Calculated properties

According to VASP (PBEsol with hybrid band edges), GaAs–GaP mixed crystal with 10% GaP and Mg impurities at a density of 10^16.2 cm⁻³ (growth conditions: 800 °C, anion share 0.5) has a log10 hole carrier concentration (cm-3) of 16.19, a log10 of the compensating charge concentration in cm⁻³ of 13.71, a log10 of the solid solubility limit in atoms/cm³ of 18.55 and a dopant supersaturation of -0.855 eV.
According to r2SCAN, against HSE06's band edges, the point defect P$_{S}$ in Sc$_{2}$CdS$_{4}$ thiospinel has a depth ΔE of the deepest defect level from the closer of E$_{c}$ and E$_{v}$ of 0.95 eV and a dopant's acceptor transition level relative to the VBM of 0.95 eV.
At the r2SCAN+rVV10 level, the (001) Pb$_{7}$Tl$_{3}$Pd$_{6}$Cs$_{2}$ surface in Pm shows a surface energy per unit area of 0.3 J/m^2.
At the r2SCAN+rVV10 level, HfK$_{2}$Cl$_{6}$ in Fm$\bar{3}$m shows a calculated direct band gap of 4.42 eV.
At the GGA-PBE level, Au on Pd(100) at −2% strain, at 320 K and 0.5 ML/s shows an E$_{diff}$ (terrace) of 0.553 eV and an energy barrier for descending a step of 0.483 eV.
At the DFT code (r2SCAN) level, a 4H-SiC crystal grown at 1200 °C (anion share 1) with Al incorporated at 10^19.3 cm⁻³ shows a log10 hole carrier concentration (cm-3) of 18.54, a log10 of the compensating charge concentration in cm⁻³ of 12.77 and a dopant supersaturation of -0.0295 eV.
According to GGA-PBE, the (10$\bar{1}$3) Sn$_{6}$Ba$_{2}$Cs surface in P$\bar{3}$m1 has a workfunction of 3.2 eV.
According to HSE06 multiphonon and radiative capture in SRH statistics, Li–O in 400 nm of Ga18In18N36, doped to 1e17 cm⁻³ has a decimal logarithm of the non-radiative Shockley–Read–Hall lifetime of -9.39 s.
According to r2SCAN+rVV10, HgPb$_{2}$O$_{2}$Cl$_{2}$ in C2/m has a density of 7.92 g/cm³, an energy relative to competing phases of -50 meV/atom and an atomization energy per atom of 3.39 eV atom⁻¹.
At the r2SCAN+U, scaled to measurement level, ZnCaO$_{2}$ in R$\bar{3}$m shows an E$_{em}$(Mn²⁺) from r²SCAN+U of 1.68 eV.
At the learned potential, on a structure that it relaxed and DFT didn't level, the (001) Bi$_{2}$PdNi surface in Pmma shows a H adsorption energy from a machine-learned potential (structure relaxed with the same potential) of -0.40 eV, an O adsorption energy from a machine-learned potential (structure relaxed with the same potential) of 0.97 eV and a ΔE$_{ads}$(H*) − ΔE$_{ads}$(O*) (MLFF energies, MLFF-optimised structures) of -1.37 eV.
At the r²SCAN level, CuAl7As8 in F-43m shows a total magnetic moment per atom of 0.0 μ_B/atom.
According to HSE06 with charge correction, and PBE+U band edges corrected to HSE06, Cd in Al12Ga24N36 has a photoluminescence energy of 2.83 eV.
At the r²SCAN level, AcGaGe in Imma shows a density of 7.93 g/cm³, an atomization energy per atom of 4.19 eV atom⁻¹ and a density of states at the Fermi level of 0.253 per eV per atom.
At the r²SCAN level, wolframite-type TaScO$_{4}$ shows an average volume per atom of 12 Å³/atom.
According to our DFT code (r2SCAN), GaSb–GaAs mixed crystal with 43% GaAs and Zn impurities at a density of 10^19.89 cm⁻³ (growth conditions: 700 °C, anion share 0.55) has a log10 hole carrier concentration (cm-3) of 19.89, a log10 of the compensating charge concentration in cm⁻³ of 13.34, a log10 of the solid solubility limit in atoms/cm³ of 20.69 and a dopant supersaturation of -0.469 eV.
According to VASP (PBEsol with hybrid band edges), CuInSe2, doped with 10^17.2 cm⁻³ Zn, grown at 600 °C with anion share 1 and copper share 1 has a log10 hole carrier concentration (cm-3) of 17.22, an acceptor level above the valence band maximum of 0.0546 eV and a dopant supersaturation of -0.783 eV.
At the DFT code (PBEsol) level, SiO2: α-quartz with 1 O and 3 H added, and 1 Si removed, structure 31ae23 shows an energy relative to the initial configuration of -0.31 eV.
According to r2SCAN+rVV10, CeZr3Sb in P4/nmm has a heat of formation of -0.5 eV atom⁻¹.
At the r²SCAN level, BiCa$_{2}$I in Fd$\bar{3}$m shows an average volume per atom of 36 Å³/atom.
At the r²SCAN level, BaY2Si3O10 in P21/m shows a heat of formation of -3.4 eV atom⁻¹.
According to r2SCAN energies of spin-polarised determinants, NV⁻ in diamond has a triplet-to-singlet excitation energy of 0.29 eV.
According to HSE, Be$_{2}$ZnO$_{3}$ in Cmc2$_{1}$ has a calculated band gap E$_{g}$ of 5.8 eV.
According to GGA-PBE, the (001) Cu$_{2}$Sb surface in P4/nmm has a surface energy per unit area of 0.4 J/m^2.
According to r²SCAN, Ni$_{4}$Th$_{5}$B$_{5}$C$_{5}$ in P4/n (spin polarisation off) has a density of 9.53 g/cm³, an atomization energy per atom of 6.68 eV atom⁻¹ and a density of states at the Fermi level of 0.257 per eV per atom.
At the r²SCAN level, LiBO2 in I-42d shows an average volume per atom of 7 Å³/atom. Measurements on LiBO2 (P21/c) find a volume of 9.26 Å³/atom (diffraction).
At the r²SCAN level, the (100) FeSi-type SnRh surface shows a surface energy per unit area of 1.1 J/m^2.
According to r²SCAN, Ac2ThNi4 in P6/mmm has a calculated band gap E$_{g}$ of 0.0 eV.
According to r2SCAN+rVV10, KH$_{4}$F$_{5}$ in P4/nbm has a density of 1.93 g/cm³, an energy relative to competing phases of -1 meV/atom and an atomization energy per atom of 3.50 eV atom⁻¹. When KH4F5 (scheelite type, I41/a) is measured, the density is 1.7 g/cm³ (single crystal, X-ray density, single-crystal X-ray diffraction).
According to DD-RSH-CAM, MgLi$_{2}$Cl$_{4}$ in Cmmm has a calculated band gap E$_{g}$ of 9.3 eV.
At the r²SCAN level, La2ZnTiO6 in R-3 shows a density of 6.59 g/cm³, an energy relative to competing phases of 10 meV/atom and an atomization energy per atom of 6.37 eV atom⁻¹.
According to r²SCAN, Nd2O2Te in I4/mmm (remark: 4f moments left out) has a total magnetic moment per atom of 0.0 μ_B/atom.